Computed values

| formula | space group | system | theory | remark | result | experiment |
|---|---|---|---|---|---|---|
| CaSc₂ZrO₆ | #146 | pressure: 7.5 GPa | HSE06+BSE | - | binding energy of the lowest zero-momentum exciton 0.891 eV; spectral position of the lowest-energy bright exciton 5.472 eV; index of refraction n at a wavelength of 589 nm accounting for electron-hole attraction 2.143 | - |
| MgSc₂CAs | #123 | - | HSE | - | V/N 16.8 Å^3/atom | - |
| Ba₂RhTaO₆ | #225 | - | HSE | doubtful | conduction-band effective mass 0.43 mₑ | - |
| Pt3S2Se4 | P-3m1 | - | rev-vdW-DF2 | - | K_0 52 GPa | - |
| YMoGe | #129 | - | rMS-RPBEl | - | density of states N(E) averaged over approximately E_F ± 0.2 eV 0.675 states/eV per atom; spin polarisation of the electronic states near the Fermi level -37.50 %; highest spin moment of any atom 0.162 Bohr magnetons | - |
| Ga₃NAs₂ | #156 | +2.4% (101̄0) biaxial strain | GGA-PBEsol | - | V/N 19.3 Å^3/atom | - |
| lithium azide | #12 | - | SevenNet-l3i5 (machine-learned potential) | - | V/N 11.5 Å^3/atom | - |
| Sc₅AlSb₆ | #146 | - | r²SCAN | - | density of states N(E) averaged over approximately E_F ± 0.4 eV 0.271 states/eV per atom | - |
| Y2Co4AlGa3 | Amm2 | - | MACE-MPA-0 (machine-learned potential) | - | K_0 99 GPa | - |
| GaAlNP | #156 | - | HSE03 | - | calculated energy gap 0.00 eV | - |
| NiGeO₃ | #148 | - | HSE | - | magnetization M 0.40 μB/atom | - |
| In₄AsBi₃ | #215 | - | GGA-PBEsol | - | longitudinal acoustic velocity (polycrystalline average) 2.961 km/s; shear sound speed (polycrystalline) 1.497 km/s; Debye temperature from elastic wave velocities 152.3 K | - |
| Hf₄AsPTe₄ | #12 | - | HISS | - | density of states N(E) averaged over approximately E_F ± 0.4 eV 0.246 states/eV per atom | - |
| SrLa₂S₂H₄ | #139 | - | r2SCAN+D3(BJ)-ATM | - | lowest Γ-point phonon frequency excluding acoustic modes (imaginary reported as negative) 75.92 cm-1; ⟨ε_∞⟩ 5.668; direction-averaged n(0) 2.381 | - |
| SnGe3O6 | R3 | - | DFT-LDA | - | calculated energy gap 2.87 eV | - |
| LiBiF₄ | #141 | - | HSE | - | V/N 13.4 Å^3/atom | LiBiF4 (I41/a): volume 13.25 Å³/atom (diffraction) |